| compound | space group | method | remark | bulk modulus K [GPa] | lab value |
|---|---|---|---|---|---|
| AuGaSe2 | P3m1 | MACE-MPA-0 (machine-learned potential) | - | 45 | - |
| ScBaSiH | P6̄m2, No. 187 | PET-OMat-S (machine-learned potential) | - | 45 | - |
| AlInSc₂N₄ | P3m1, No. 156 | PET-OMat-S (machine-learned potential) | - | 140 | - |
| GaInTe₂ | P6̄m2, No. 187 | PBE+D3(BJ) | - | 24 | - |
| MnVB₈ | P2/m, No. 10 | PET-OMat-S (machine-learned potential) | - | 248 | - |
| β′-ZnAg | Pm3̄m, No. 221 | CHGNet 0.3.0 (machine-learned potential) | - | 84 | - |
| CSi₃ | P4̄m2, No. 115 | DFT (PBEsol) | - | 128 | - |
| alpha-SnSe | Pnma | rev-vdW-DF2 | - | 30 | bulk modulus 31 GPa (isothermal) |
| Fe3PtPd4Ni4 | Pmm2 | MACE-MPA-0 (machine-learned potential) | - | 188 | - |
| HgY | R3̄m, No. 166 | DFT (r2SCAN) | - | 60 | - |
| Al3SbAs2 | P3m1 | DFT (PBE) | - | 60 | - |
| CrMnAs2 | Pnnm | SevenNet-l3i5 (machine-learned potential) | - | 87 | - |
| AlGaB₂N₄ | Amm2, No. 38 | SevenNet-l3i5+D3(BJ) (machine-learned potential) | - | 257 | - |
| B₃As₂Sb | Imm2, No. 44 | PET-MAD-S 1.6 (machine-learned potential) | - | 123 | - |
| CuNiCo | C2, No. 5 | MACE-MPA-0 (machine-learned potential) | - | 177 | - |
| NbHf₃O₈ | P4/mmm, No. 123 | DFT (PBE) | - | 249 | - |
| Al | - | DFT (LDA) | - | 84 | bulk modulus 75 GPa (293 K) |
| In2BAl2As5 | R3m | PET-MAD-S 1.6 (machine-learned potential) | - | 67 | - |
| Cu₂AlCo | P4mm, No. 99 | EAM (force field) | doubtful: it relaxed to a cell whose proportions differ from the given one's by over 8% | 106 | - |
| GaIn₃Sb₄ | Cm, No. 8 | DFT (PBEsol) | - | 44 | - |
| Ba2HfZrO6 | P4/mmm | DFT (PBEsol) | - | 169 | - |
| NiPdPtFe | P2/m, No. 10 | PET-OMat-S (machine-learned potential) | - | 235 | - |
| TiTa2Nb2N5 | R-3m | PET-OMat-S (machine-learned potential) | - | 279 | - |
| InSb | - | PW91 | - | 38 | bulk modulus 46.5 GPa (300 K, from single-crystal elastic constants) |
| Si₃N₂P₂ | Pm, No. 6 | MACE-MPA-0 (machine-learned potential) | - | 62 | - |
| TiAlO3 | R3c | PET-OMat-S (machine-learned potential) | - | 192 | - |
| SiSn | P6₃mc, No. 186 | PET-OMAD-S (machine-learned potential) | - | 58 | - |
| Ni | - | revPBE | - | 182 | bulk modulus 186 GPa (fcc) |
| NbSiC₂ | P3m1, No. 156 | DFT (PBEsol) | - | 200 | - |
| V₂MnCuSe₇ | C2, No. 5 | PET-OMat-S (machine-learned potential) | - | 36 | - |
| Al₂CoIr | Fm3̄m, No. 225 | DFT (PBE) | - | 203 | - |
| rhombohedral GaLaO₃ | R3̄c, No. 167 | MACE-MPA-0 (machine-learned potential) | - | 171 | GaLaO3 (Pnma): bulk modulus 165 GPa (second-order Birch-Murnaghan fit to published V-P data) |